Calculated properties

formula  space group  case  theory  remark  result  lab value
Ge<sub>3</sub>Si<sub>7</sub>  Cm, #8  Al<sub>Ge</sub> center (site 1 of 3), 1/9 substitution  DFT-PBE  doubtful: the k-points may have missed a band edge, or a crossing of bands  computed widest DOS gap near the Fermi level E<sub>F</sub> 0.518 eV; computed HOMO-LUMO energy gap ΔE<sub>HL</sub> 0.000 eV  Si0.7Ge0.3 (alloy, amorphous): optical gap = 1.55 eV (film, hydrogenated (a-Si1-xGex:H), glow discharge)
R-niobia  C2/m, #12  Ru<sub>Nb</sub> center, dopant: Ru, 12.5%  DFT-PBEsol  doubtful  computed widest DOS gap near the Fermi level E<sub>F</sub> 0.355 eV  undoped Nb2O5 (phase not stated): band gap = 3.4 eV (approximate)
Zr<sub>3</sub>GeO<sub>8</sub>  I-42m, #121  -  HSEsol  -  computed widest DOS gap near the Fermi level E<sub>F</sub> 5.664 eV; computed HOMO-LUMO energy gap ΔE<sub>HL</sub> 5.664 eV  -
InGa<sub>3</sub>Al<sub>2</sub>N<sub>6</sub>  P-4m2, #115  -  DFT-r2SCAN  -  computed widest DOS gap near the Fermi level E<sub>F</sub> 1.916 eV; computed HOMO-LUMO energy gap ΔE<sub>HL</sub> 1.916 eV  -
CsIO3  R3m  N substituting for O, 1 in 27  DFT-r2SCAN  -  computed widest DOS gap near the Fermi level E<sub>F</sub> 1.788 eV; computed HOMO-LUMO energy gap ΔE<sub>HL</sub> 1.349 eV  undoped CsIO3 (R3m): band gap = 4.2 eV (powder)
Hg<sub>6</sub>Si<sub>2</sub>O<sub>7</sub>  -  2D slab  PBE+D3(BJ)  -  computed widest DOS gap near the Fermi level E<sub>F</sub> 2.114 eV; computed HOMO-LUMO energy gap ΔE<sub>HL</sub> 2.114 eV  -
HfZrPtS<sub>6</sub>  -  neutral V<sub>Hf</sub> center in a sheet, 36-atom supercell  HSE06@PBE  -  computed widest DOS gap near the Fermi level E<sub>F</sub> 1.723 eV; computed HOMO-LUMO energy gap ΔE<sub>HL</sub> 0.493 eV  -
wurtzite zinc(II) sulfide  P6<sub>3</sub>mc, #186  P<sub>S</sub> center, 1/18 substitution  DFT-PBE  -  computed widest DOS gap near the Fermi level E<sub>F</sub> 1.899 eV; computed HOMO-LUMO energy gap ΔE<sub>HL</sub> 0.000 eV  undoped ZnS (2H, P63mc): band gap = 3.91 eV (2 K, gap at Gamma)
InAl<sub>3</sub>O<sub>6</sub>  R3, #146  neutral V<sub>O</sub> center (4-fold site), 40-atom supercell  HSEsol  -  computed widest DOS gap near the Fermi level E<sub>F</sub> 3.582 eV; computed HOMO-LUMO energy gap ΔE<sub>HL</sub> 3.582 eV  -
Be<sub>2</sub>SiGeAs<sub>4</sub>  I-4, #82  -  DFT-HSE06  -  computed widest DOS gap near the Fermi level E<sub>F</sub> 1.250 eV; computed HOMO-LUMO energy gap ΔE<sub>HL</sub> 1.250 eV  -
Ga<sub>3</sub>Al<sub>2</sub>As<sub>5</sub>  R3m, #160  -  DFT-PBEsol  -  computed widest DOS gap near the Fermi level E<sub>F</sub> 0.803 eV; computed HOMO-LUMO energy gap ΔE<sub>HL</sub> 0.803 eV  Al0.40Ga0.60As (alloy, F-43m): band gap = 1.92 eV (film, 296 K, band-edge photoluminescence peak energy, composition by AES)
6H-SiC  P63mc  Bi substituting for Si (site 1 of 3), 1 in 24  DFT-PBEsol  -  computed widest DOS gap near the Fermi level E<sub>F</sub> 1.489 eV; computed HOMO-LUMO energy gap ΔE<sub>HL</sub> 0.000 eV  undoped SiC (6H, P63mc): band gap = 3.03 eV
In<sub>7</sub>Sb<sub>7</sub>S<sub>7</sub>P<sub>2</sub>Te<sub>12</sub>  P1, #1  intermediate pair  r2SCAN+D3(BJ)  doubtful: the cells may differ in a second way, such as a distortion that only some of them made, so their differences needn't come from the stated change  computed widest DOS gap near the Fermi level E<sub>F</sub> 0.550 eV  -
HfSiC<sub>2</sub>  R3m, #160  neutral Si<sub>Hf</sub> center, 28-atom supercell  HSE06@PBE  -  computed widest DOS gap near the Fermi level E<sub>F</sub> 2.123 eV; computed HOMO-LUMO energy gap ΔE<sub>HL</sub> 2.123 eV  -
Al<sub>2</sub>AsSb  R3m, #160  -  HSE06@PBE  -  computed widest DOS gap near the Fermi level E<sub>F</sub> 0.952 eV; computed HOMO-LUMO energy gap ΔE<sub>HL</sub> 0.952 eV  -
hafnium titanate (HfTiO<sub>4</sub>)  C2/m, #12  Bi<sub>Ti</sub> center, dopant: Bi, 25%  DFT-PBEsol  -  computed widest DOS gap near the Fermi level E<sub>F</sub> 1.899 eV; computed HOMO-LUMO energy gap ΔE<sub>HL</sub> 0.000 eV  HfTiO4 (orthorhombic, Pbcn): optical gap = 3.42 eV (nanostructure, nanocrystalline sputtered film, allowed indirect transition, optical transmission)
Ga<sub>2</sub>BAl<sub>3</sub>N<sub>6</sub>  P31m, #157  -  DFT-PBEsol  -  computed widest DOS gap near the Fermi level E<sub>F</sub> 3.355 eV; computed HOMO-LUMO energy gap ΔE<sub>HL</sub> 3.355 eV  -
Pb<sub>4</sub>SnS<sub>4</sub>Te  Cm, #8  neutral V<sub>Pb</sub> center (site 1 of 4), 30-atom supercell  DFT-PBEsol  -  computed widest DOS gap near the Fermi level E<sub>F</sub> 0.422 eV  -
Ga<sub>4</sub>Al<sub>4</sub>P<sub>3</sub>As<sub>5</sub>  Pm, #6  Si<sub>P</sub> center (next to 2 Al and 2 Ga), 1/6 substitution  DFT-r2SCAN  -  computed widest DOS gap near the Fermi level E<sub>F</sub> 1.233 eV; computed HOMO-LUMO energy gap ΔE<sub>HL</sub> 0.000 eV  -
AlBN<sub>2</sub>  Cm, #8  neutral O<sub>i</sub> center, 32-atom supercell  HSE06@PBE  -  computed widest DOS gap near the Fermi level E<sub>F</sub> 3.505 eV; computed HOMO-LUMO energy gap ΔE<sub>HL</sub> 3.505 eV  -
W<sub>2</sub>SSe<sub>2</sub>Te  P3m1, #156  As<sub>Se</sub> center (site 1 of 2), 1/8 substitution  r2SCAN+rVV10  -  computed widest DOS gap near the Fermi level E<sub>F</sub> 0.384 eV; computed HOMO-LUMO energy gap ΔE<sub>HL</sub> 0.000 eV  -
ScSnSe<sub>2</sub>I  I-4m2, #119  -  vdW-DF-cx  -  computed widest DOS gap near the Fermi level E<sub>F</sub> 0.712 eV; computed HOMO-LUMO energy gap ΔE<sub>HL</sub> 0.712 eV  -
Ga<sub>2</sub>AlN<sub>3</sub>  Cmc2<sub>1</sub>, #36  neutral V<sub>N</sub> center (site 3 of 3), 24-atom supercell  WC  -  computed widest DOS gap near the Fermi level E<sub>F</sub> 2.015 eV; computed HOMO-LUMO energy gap ΔE<sub>HL</sub> 0.000 eV  Ga2AlN3 (alloy, P63mc): band gap = 4.09 eV (film, photoluminescence peak)
GeHfO<sub>4</sub>  P6<sub>3</sub>mc, #186  Bi<sub>Ge</sub> center, 1/6 substitution  rSCAN  -  computed widest DOS gap near the Fermi level E<sub>F</sub> 3.384 eV; computed HOMO-LUMO energy gap ΔE<sub>HL</sub> 0.841 eV  -
KYS<sub>2</sub>  R-3m, #166  -  DFT-PBE  -  computed widest DOS gap near the Fermi level E<sub>F</sub> 2.359 eV; computed HOMO-LUMO energy gap ΔE<sub>HL</sub> 2.359 eV  KYS2 (R-3m): band gap = 4.01 eV (doped, band edge in photoluminescence excitation)
pyrite-type CdS<sub>2</sub>  -  Se<sub>S</sub> center, 1/16 substitution  PBE0  -  computed widest DOS gap near the Fermi level E<sub>F</sub> 2.842 eV; computed HOMO-LUMO energy gap ΔE<sub>HL</sub> 2.842 eV  -
CaMgFeH6  F-43m  In substituting for Fe, 1 in 4  DFT-r2SCAN  doubtful  computed widest DOS gap near the Fermi level E<sub>F</sub> 1.272 eV  -
MgZnSe<sub>2</sub>  R-3m, #166  -  DFT (LDA)  -  computed widest DOS gap near the Fermi level E<sub>F</sub> 0.205 eV; computed HOMO-LUMO energy gap ΔE<sub>HL</sub> 0.205 eV  -
LiPS<sub>3</sub>  C2/m, #12  neutral P<sub>Li</sub> center, 30-atom supercell  HSE06@PBE  -  computed widest DOS gap near the Fermi level E<sub>F</sub> 1.657 eV; computed HOMO-LUMO energy gap ΔE<sub>HL</sub> 1.657 eV  -
Pb<sub>2</sub>SSe  R-3m, #166  neutral V<sub>Se</sub> center, 28-atom supercell  rev-vdW-DF2  -  computed widest DOS gap near the Fermi level E<sub>F</sub> 0.402 eV; computed HOMO-LUMO energy gap ΔE<sub>HL</sub> 0.402 eV  undoped PbS0.5Se0.5 (alloy, Fm-3m): band gap = 0.33 eV (300 K)
TaNbO<sub>5</sub>  P2<sub>1</sub>/m, #11  neutral Ta<sub>Nb</sub> center, 28-atom supercell  HSE06@PBE  -  computed widest DOS gap near the Fermi level E<sub>F</sub> 3.800 eV; computed HOMO-LUMO energy gap ΔE<sub>HL</sub> 3.800 eV  -
cubic gallium(III) phosphide  -  -  PBE0@PBE  -  computed widest DOS gap near the Fermi level E<sub>F</sub> 2.858 eV; computed HOMO-LUMO energy gap ΔE<sub>HL</sub> 2.858 eV  band gap = 2.25 eV (zincblende, 300 K)